Formula, Space group, Case, Method, Remark, Result, expt.
Au2LiMg, "Cmmm, #65", -, r2SCAN meta-GGA, -, ρ_calc 10.94 g cm⁻³; mean NN distance 2.736 angstrom; mean separation ⟨d⟩ between lithium and its 14 closest neighbors 2.915 angstrom, -
L12 Ni3Pt, "Pm-3m, #221", -, SCAN, -, total magnetic moment per atom 0.7 μB per atom, "saturation moment per atom 0.415 μB (Cu3Au type, 0 K, ordered state)"
Cu2TlAlS4, I-42m, -, r2SCAN meta-GGA, -, V/N 20 Å³ per atom, -
F6NaRhSr, "P312, #149", -, GGA-PBEsol, -, K0 58 GPa, -
CsLiMgO2, "C2/m, #12", -, r2SCAN+rVV10, doubtful, hole effective mass (harmonic mean over directions) 3.070 m_e, -
AlIr2Zn, "I4/mmm, #139", -, HISS, -, V/N 13 Å³ per atom, -
L10 PdPt, "P4/mmm, #123", -, TPSS, -, density of states within about 0.2 eV of the Fermi energy 1.825 states/eV per atom; mean Fermi velocity ⟨vF⟩ 3.356 10⁵ m/s; E − E(CuPt-type) 5.05 meV per atom, -
CaO8Sn3Sr, "Cm, #8", -, HSE06 hybrid DFT, -, Hill shear modulus 49.67 GPa; Hill Young's modulus EH 130.5 GPa; highest Γ-point phonon frequency of the simulation cell 634.5 cm^-1; formation energy referenced to the C2/m phases of Ca2Sn3O8 and Sr2Sn3O8 5.362 meV per atom; ν (Hill average) 0.314; vL (polycrystal) 5.803 km s⁻¹, -
ScRhCuAu, Pmmm, -, r2SCAN meta-GGA, -, λe-ph 0.073; mean free path of electrons at 300 K 46.15 nm, -
Ag3PS4, Pmn21, +1% biaxial strain in the (100) plane, GGA-PBEsol, -, V/N 21 Å³ per atom, unstrained Ag3PS4 (Pmn21): volume 21.32 Å³/atom (diffraction)
K2Mg2PSb, "P4mm, #99", -, TASK, -, calculated E_gap 2.8 eV, -
F2H4P2Sn, "C2/m, #12", -3% biaxial strain parallel to (001), DFT-LDA, without LO-TO splitting, highest phonon wavenumber at q = 0 (without LO–TO splitting) 2361 cm^-1, -
AlBGa4N6, "R3, #146", uniaxially strained by +2% along [0001], TASK, -, calculated Eg^dir 3.733 eV, -
Ti2Rh, I4/mmm, -, AM05, without LO-TO splitting, highest phonon wavenumber at q = 0 (without LO–TO splitting) 348 cm^-1, -
AsCaSc, "P4/nmm, #129", -, MACE-MPA-0 (machine-learned potential), -, single-crystal elastic constant C44 34.93 GPa; ν (Hill average) 0.225; vL (polycrystal) 5.277 km s⁻¹; transverse acoustic velocity vT in polycrystalline form 3.145 km s⁻¹; Debye temperature from elastic constants 361.7 K, -
Ba2CaSe4Sr, "P2/m, #10", -, SevenNet-l3i5 (machine-learned potential), -, K0 38 GPa, -